Computed values

According to DD-r²SCANH, KCa2InBr6 (space group R3) has a calculated bandgap of 5.57 eV. According to HSE06, SnIn2CdN4 (space group I-42m) has a calculated bandgap of 0.60 eV. At the TM level, Pd2Mo (space group I4/mmm) shows a calculated bandgap of 0.00 eV. According to r2SCAN, Zr2HfK3Te6 (space group Cm) has a calculated bandgap of 0.00 eV. At the HSE06 level, Zn2Cd2Mg2Se5S (space group C2) shows a calculated bandgap of 2.38 eV. According to evGW0@PBEsol, Al3GaIn2N6 (space group P31m) has a calculated bandgap of 2.70 eV. According to HSE06, Ti2Y2SiGe (space group Imma) has a calculated bandgap of 0.00 eV. At the WC level, ordered Mg0.5Zn0.5Se (space group P3m1) shows a calculated bandgap of 1.67 eV. According to SOGGA11, 3R-molybdenum diselenide ((0001)-plane biaxial strain: +2.4%, cell clamped out of plane) has a calculated bandgap of 0.73 eV. Experiment gives MoSe2 (R3m) an optical gap of 1.54 eV (nanostructure, 1 layer, photoluminescence). At the HSE06 level, VLi2RbO4 (space group I-42m) (same cell size and shape as KLi2VO4) shows a calculated bandgap of 5.26 eV. According to LC-ωPBE, CuFr5O2Po (space group P4/mmm) (+1.5% [110] uniaxial strain, lateral dimensions fixed) has a calculated bandgap of 6.01 eV. According to r²SCAN-L, ZrSiC2 (space group Cm) has a calculated bandgap of 0.41 eV.